At the BEEF-vdW level, CaCdBi (I4/mmm, tetragonal) shows a density of states within about 0.2 eV of the Fermi level of 0.282 states/eV per atom, a shear modulus (Hill average) of 9.57 GPa, a Young's modulus (Hill average) of 26.21 GPa, an elastic constant C11 of 58.07 GPa, an elastic constant C12 of 33.18 GPa and an elastic constant C13 of 14.60 GPa.
At the r²SCAN level, MgCd3Te4 (C2/m, monoclinic) (remark: doubtful: the cells may differ in a second way, such as a distortion that only some of them made, so their differences needn't come from the stated change) shows a density of states within about 0.2 eV of the Fermi level of 0.103 states/eV per atom.
According to HSE06, ScNiSn (F-43m, cubic) has a density of states within about 0.2 eV of the Fermi level of 0.749 states/eV per atom, a mean Fermi velocity of 4.131 10⁵ m/s, a shear modulus (Hill average) of 42.05 GPa, a Young's modulus (Hill average) of 111.1 GPa, an elastic constant C11 of 184.9 GPa and an elastic constant C12 of 62.49 GPa.
At the HSE06 level, Ti2TaAl3 (P2/m, monoclinic) shows a density of states within about 0.2 eV of the Fermi level of 0.492 states/eV per atom.
At the r2SCAN+SOC level, MnSi2 (P4/mmm, tetragonal) shows a density of states within about 0.2 eV of the Fermi level of 0.470 states/eV per atom, a largest spin moment on one atom of 0.807 μB and a largest orbital moment on one atom, in size of 0.004 μB.
At the rVV10 level, SnSe2 (R3m, rhombohedral) (remark: doubtful: it relaxed to a cell whose proportions differ from the given one's by over 8%) shows a density of states within about 0.2 eV of the Fermi level of 0.454 states/eV per atom and a mean Fermi velocity of 6.117 10⁵ m/s.
At the LDA level, ZrTiZn (P4/nmm, tetragonal) (same cell size and shape as ZrTiCu) shows a density of states within about 0.2 eV of the Fermi level of 1.123 states/eV per atom.
According to r²SCAN, CoNi2RhAl4 (Pmmm) has a density of states within about 0.2 eV of the Fermi level of 0.484 states/eV per atom.
At the vdW-DF3-opt1 level, CuSn4 (Ccce, orthorhombic) (-1% uniaxial strain parallel to [010]) shows a density of states within about 0.2 eV of the Fermi level of 0.442 states/eV per atom.
At the WC level, Pd2AgZn6 (P-62m) shows a density of states within about 0.2 eV of the Fermi level of 0.283 states/eV per atom.
Experiment gives LaCo2P2 (tetragonal ThCr2Si2-type, I4/mmm) at ambient pressure an ordered moment of 0.44 μB (for Co, neutron powder diffraction). At the MN15-L level, ThCr2Si2-type LaCo2P2 (at p = 2 GPa) shows a density of states within about 0.2 eV of the Fermi level of 0.452 states/eV per atom, a spin polarisation near the Fermi level of 8.07 % and a largest spin moment on one atom of 1.010 μB.
According to r²SCAN, BaNiSe3 (P63/mmc, hexagonal) has a density of states within about 0.2 eV of the Fermi level of 0.428 states/eV per atom.
At the LDA level, WCo3Si4 (R3, rhombohedral) shows a density of states within about 0.2 eV of the Fermi level of 0.725 states/eV per atom.
At the LDA level, TaWRu3Co3 (P4mm, tetragonal) shows a density of states within about 0.2 eV of the Fermi level of 0.858 states/eV per atom.
At the WC level, WMoRu3Ag3 (Amm2, orthorhombic) shows a density of states within about 0.2 eV of the Fermi level of 0.602 states/eV per atom.
According to PBEsol, Mo4AuC2As (P-6m2, hexagonal) has a density of states within about 0.2 eV of the Fermi level of 0.620 states/eV per atom, a shear modulus (Hill average) of 73.68 GPa, a Young's modulus (Hill average) of 199.9 GPa, an elastic constant C11 of 336.5 GPa, an elastic constant C12 of 133.5 GPa and an elastic constant C13 of 208.8 GPa.